Calculated properties

PET-OMATPES (a learned potential that was trained on r2SCAN), at its own relaxed structure and not DFT's run on TaCl3 [C2/m] finished: average volume per atom = 24.3 Å^3/atom [measured: TaCl3 (Fd-3m): volume = 41.17 Å³/atom (diffraction)]
DFT-HSE06 run on hexagonal GaInO3, r2SCAN-optimized structure finished: calculated band-gap energy = 3.27 eV [measured: GaInO3 (β-Ga2O3 type, C2/m): band gap = 3.3 eV (approximate)]